Simulation summary

With LDA, we obtain for InAlPSb (#25) (at 2 GPa) a calculated E<sub>g</sub>^dir of 0.258 eV.
Calculations on TlCu<sub>2</sub>InCl<sub>6</sub> (#148) (at 1 GPa) with PBEsol (remark: without LO-TO splitting) yield a maximum zone-center phonon frequency (no LO-TO splitting) of 293 cm^-1.
Calculations on BaCaAg<sub>2</sub>P<sub>2</sub> (#164) with PBEsol yield a ΔE<sub>f</sub> of -0.78 eV/atom.
Calculations on MnCo2Ga3 (P4/mmm) (-3.6% biaxial strain in the (110) plane, other dimensions held) with PBEsol yield a DOS near E<sub>F</sub> (about ±0.2 eV) of 0.427 states/eV per atom, a spin polarisation of the electronic states near the Fermi level of -5.72 %, a maximum spin magnetic moment on a single atom of 2.088 μ_B, a strain energy of 43.47 meV per atom and an average in-plane normal stress (+ tensile, − compressive) of -18.01 GPa.
With HSE06, we obtain for TiNi<sub>2</sub>Ge (#194) a DOS near E<sub>F</sub> (about ±0.2 eV) of 0.523 states/eV per atom.
Calculations on PtRhAl<sub>2</sub> (#139) with r2SCAN yield a DOS near E<sub>F</sub> (about ±0.2 eV) of 0.245 states/eV per atom, an average electron speed at the Fermi level of 9.259 10⁵ m/s, a directionally averaged bare plasma frequency of 6.929 eV, an ab-plane unscreened plasma frequency of 5.389 eV, a c-axis Drude plasma frequency of 9.271 eV and a ρ<sub>0λ</sub> averaged over transport directions of 11.26 10⁻¹⁶ Ω m².
Calculations on W5Ag (Cmmm) (-2% biaxial strain in the (001) plane) with MACE-MPA-0 (machine-learned potential) yield a strain energy of 18.38 meV per atom and an average in-plane normal stress (+ tensile, − compressive) of -9.502 GPa.
With PBEsol, we obtain for MgYScAu<sub>2</sub> (#119) a ΔE<sub>f</sub> of -0.61 eV/atom.
With r2SCAN, we obtain for Mg<sub>2</sub>Cd<sub>2</sub>HgTe<sub>5</sub> (#44) (-0.8% biaxial strain in the (100) plane) a lattice parameter along the a axis of 4.663 angstrom, a lattice parameter b of 22.91 angstrom, a c-axis lattice parameter of 6.439 angstrom, a volumetric mass density of 5.369 g cm⁻³, a mean nearest-neighbor separation of 2.800 angstrom and a min. Hg–1NN distance of 2.844 angstrom.
With HSE06, we obtain for KTlS (#156) a calculated E<sub>g</sub>^dir of 2.306 eV and a directionally averaged hole effective mass (harmonic mean) of 1.058 m_e.
With r2SCAN, we obtain for SrGa<sub>2</sub>SiN<sub>4</sub> (#121) (on the lattice of CaGa2SiN4) a mean nearest-neighbor separation of 1.873 angstrom and a mean Sr-site bond distance (CN = 4) of 2.383 angstrom.
With HISS, we obtain for Y<sub>2</sub>AgAuTe (#187) (remark: without LO-TO splitting) a maximum zone-center phonon frequency (no LO-TO splitting) of 197 cm^-1.
With r2SCAN, we obtain for Hg4STeSe2 (Cm, #8) a mean bond length at the Se site for 4-fold coordination of 2.692 angstrom and a mean bond length at the Te site for 4-fold coordination of 2.799 angstrom.
With AM05, we obtain for Cs<sub>5</sub>AuI<sub>4</sub> (#139) (remark: doubtful: it includes the strain energy of another functional's geometry) a ΔE<sub>f</sub> of -1.32 eV/atom.
Calculations on WAlS4 (Cmmm) with optB88-vdW (remark: without LO-TO splitting) yield a maximum zone-center phonon frequency (no LO-TO splitting) of 431 cm^-1.
With r2SCAN, we obtain for In<sub>2</sub>GaN<sub>3</sub> (#164) a mean atomic volume of 11.6 Å³/atom.
With MACE-MPA-0 (machine-learned potential), we obtain for Li4SrAs2 (R-3m) an isotropic shear modulus μ (Hill approximation) of 29.78 GPa, a VRH-averaged elastic modulus E of 71.11 GPa, a stiffness matrix element C11 of 93.82 GPa, a stiffness matrix element C12 of 20.25 GPa, a stiffness matrix element C13 of 12.28 GPa and a stiffness matrix element C33 of 74.55 GPa.
With PBEsol, we obtain for ordered Mg<sub>0.25</sub>Cd<sub>1.75</sub>C (#215) a mean atomic volume of 15.7 Å³/atom.
Calculations on Mg5SSeTe3 (R3m, #160) with BEEF-vdW yield a ΔE<sub>f</sub> of -1.05 eV/atom.
With rVV10, we obtain for AsNS<sub>2</sub>F<sub>6</sub> (#12) (at 0.5 GPa) (remark: without LO-TO splitting) a maximum zone-center phonon frequency (no LO-TO splitting) of 1471 cm^-1.
With HSE06, we obtain for InAl<sub>6</sub>Sb<sub>3</sub>As<sub>4</sub> (#12) (at 8 GPa) a mean atomic volume of 19.2 Å³/atom.
With HSE06, we obtain for YAu<sub>2</sub>Tl (#225) a ΔE<sub>f</sub> of -0.60 eV/atom.
Calculations on KScIn2I5Cl (P1) with HSE06 yield a calculated E<sub>g</sub>^dir of 2.964 eV.
With HSE06, we obtain for ScZnGa<sub>5</sub> (#123) a mean atomic volume of 18.0 Å³/atom.
With HSE06, we obtain for La<sub>2</sub>Fe<sub>2</sub>Si<sub>2</sub>C (#12) a mean atomic volume of 17.4 Å³/atom.
Calculations on Mg<sub>2</sub>In<sub>2</sub>I<sub>3</sub>BrCl<sub>2</sub> (#69) with BEEF-vdW yield a directionally averaged hole effective mass (harmonic mean) of 0.670 m_e and a highest zone-center phonon frequency of the computed cell of 315.4 cm^-1.
Calculations on zinc-blende CdTe (F-43m) (+0.5% uniaxial strain along [111]) with r2SCAN yield a lattice parameter along the a axis of 6.563 angstrom, a volumetric mass density of 5.640 g cm⁻³, a mean nearest-neighbor separation of 2.841 angstrom, a min. Cd–1NN distance of 2.841 angstrom, a longest Cd–X distance (X = first-shell neighbor) of 2.844 angstrom and a mean lateral strain ε<sub>lat</sub> of -0.146 %. In the lab, unstrained CdTe (F-43m) shows a = 6.477 Å and a density of 5.86 g/cm³ (300 K).
Calculations on InGa<sub>2</sub>AlAsSb<sub>3</sub> (#8) with r2SCAN+SOC (remark: doubtful: it includes the strain energy of another functional's geometry) yield a ΔE<sub>f</sub> of -0.29 eV/atom.
With SevenNet-0 (machine-learned potential), we obtain for HgZn<sub>3</sub>SSe<sub>3</sub> (#8) a ΔE<sub>f</sub> of -0.59 eV/atom.
Calculations on Ru<sub>2</sub>Cu<sub>2</sub>Zn<sub>3</sub>Cd (#69) (+1% biaxial strain in the (001) plane) with r2SCAN (remark: without LO-TO splitting) yield a maximum zone-center phonon frequency (no LO-TO splitting) of 282 cm^-1.
Calculations on TaRuAl (#74) with PET-OMat-S (machine-learned potential) yield a B<sub>0</sub> of 203 GPa.
With vdW-DF, we obtain for SrMoO<sub>4</sub> (#125) a mean atomic volume of 15.6 Å³/atom. In the lab, SrMoO4 (I41/a) shows a volume of 14.55 Å³/atom (diffraction).